Computed values

1. SiCO4 in #20, substitutional Al impurity at the C site, sublattice concentration 1/4: PET-OMat-S (machine-learned potential) ΔE_sub -3.8 eV
2. antifluorite Li2S in Fm-3m, (111) surface, 6.6 Å film: PBE valence band maximum below the vacuum level 4.7 eV
3. Mg2PtSi in #194, (10-10) facet, film thickness 7.4 Å: LDA mean nearest-neighbor separation 2.520 Å, slab thickness d between the centres of the outermost atoms 5.930 Å, minimum atomic pair distance r_min 2.285 Å
4. CoPtGeSi in #6, substitutional Ga impurity at the Si site (site 1 of 2), 25% Ga-doped: LDA N(E) within ~0.4 eV of EF 0.389 states/eV per atom
5. LaPd2Sb2 in #129, (100) facet, film thickness 4.6 Å: r²SCAN+rVV10 calculated energy band gap 0.0 eV [expt.: bulk LaPd2Sb2 (P4/nmm): band gap = 0 eV (a metal, no gap)]
6. W2Mo2S5Se3 in #6: GLLB-SC calculated largest eigenvalue gap in the neighborhood of the Fermi level 1.222 eV, calculated gap between the highest occupied and lowest unoccupied levels 1.222 eV
7. ordered Zr0.5Ti0.5N in #166, (10-10) facet, film thickness 4.5 Å: PBE surface energy γ 2.5 J m-2
8. AsP in #160: PBE+D3(BJ) bulk modulus 61 GPa
9. TiO2(B), (110) facet, film thickness 10.7 Å: PBEsol mean nearest-neighbor separation 1.824 Å, slab thickness d between the centres of the outermost atoms 9.782 Å, minimum atomic pair distance r_min 1.755 Å
10. GeAsSe in Pnna, sheet, 1 layer: LDA calculated Eg (direct) 1.794 eV
11. SiGe3N4O2 in #1, neutral Ge vacancy (site 3 of 3), calculated in a cell of 30 atoms: r2SCAN (remark: doubtful) net magnetic moment of the simulation cell (spin only) 4 μB
12. alpha-cristobalite SiO2, (001) facet, film thickness 12.4 Å: PBE calculated energy band gap 3.7 eV [expt.: bulk SiO2 (amorphous): band gap = 8.9 eV (approximate)]
13. SnBiSbTe4 in #160, neutral Bi antisite on the Te site (next to 3 Bi), 28-atom simulation cell, with respect to the elemental phases: rev-vdW-DF2 formation energy E_f 0.6 eV
14. permingeatite (Cu3SbSe4), (100) facet, film thickness 14.1 Å: WC (remark: doubtful: the cell's symmetry or starting geometry may have kept it from a lower structure) N(E) within ~0.2 eV of EF 0.538 states/eV per atom
15. ordered KCl0.6Br0.4 in #71: PBEsol V/N 32 Å³ per atom
16. CdI2-type HfS2: r2SCAN (remark: doubtful: it includes the strain energy of another functional's geometry) formation energy from the elements -1.8 eV atom⁻¹
17. inverse Heusler Mn2RuSi, (110) facet, film thickness 8.1 Å: PBE (remark: doubtful) electron work function 4.5 eV
18. La3Sc2InN6 in #156, neutral N vacancy (site 6 of 6), 36-atom simulation cell, with respect to the elemental phases: PBE formation energy E_f 1.6 eV
19. HCdOCl in #186, (11-20) facet, film thickness 9.1 Å: PBEsol surface energy γ 0.4 J m-2
20. Al6P3Sb2As in #5, (100) facet, film thickness 12.3 Å: PBE calculated Eg (direct) 0.915 eV
21. MnFePdNi2Pt3 in #38: PBE formation energy from the elements -0.2 eV atom⁻¹
22. ordered Mg0.5Zn0.5O in #141, (001) facet, film thickness 10.6 Å: r²SCAN+rVV10 (remark: doubtful: it includes the strain energy of another functional's geometry) surface energy γ 1.2 J m-2
23. Zr2VCoH6 in Amm2, (010) surface, 7.2 Å film: PBE magnetization M 0.1 μB/atom
24. Al4Hf2C5 in #166, substitutional In impurity at the Al site (site 1 of 2), 8.33% In-doped: PBE N(E) within ~0.4 eV of EF 0.145 states/eV per atom
25. FeB-type TiSi, (001) facet, film thickness 12.4 Å: r2SCAN surface energy γ 2.6 J m-2
26. In3Ga3PAs5 in #146, neutral As vacancy (site 3 of 3), 24-atom simulation cell, with respect to the elemental phases: PBEsol formation energy E_f 2.8 eV
27. chalcopyrite CuAlS2 in #122, (110) facet, film thickness 7.5 Å: r²SCAN+D3(BJ) calculated Eg (direct) 2.262 eV [expt.: bulk CuAlS2 (chalcopyrite, I-42d): band gap = 3.5 eV]
28. BaCuZnAs2 in #119: PBE N(E) within ~0.4 eV of EF 0.401 states/eV per atom, VRH shear modulus G 22.08 GPa, polycrystalline Young's modulus (Hill) 58.08 GPa, elastic stiffness c11 105.7 GPa, elastic stiffness c12 21.07 GPa, elastic stiffness c13 44.35 GPa
29. ordered Hf0.5Zr0.5I4 in #3: PW91 harmonic mean of the directional hole effective masses 0.631 m0
30. MgAl2 in P-3m1, neutral Al vacancy, 27-atom cell, Al-rich: r2SCAN (remark: doubtful: it includes the strain energy of another functional's geometry) formation energy E_f 0.8 eV
31. RbSn4P3O12 in #219: PBE harmonic mean of the directional hole effective masses 2.320 m0
32. YAgTe2 in #113, (100) facet, film thickness 6.9 Å: HSE06@PBE calculated Eg (direct) 2.077 eV